{"formula": "TeS", "sg": "P6₃mc", "xc": "DFT (r2SCAN)", "density of states within about 0.2 eV of the Fermi level [states/eV per atom]": 0.306, "mean Fermi velocity [10⁵ m/s]": 2.333, "energy relative to the P1 structure [meV/atom]": 442.0}
{"formula": "CuSn", "sg": "P6/mmm", "experimental value": "CuSn (P63/mmc): volume = 19.33 Å³/atom (diffraction)", "xc": "DFT (PBEsol)", "volume [Å³ per atom]": 18.8}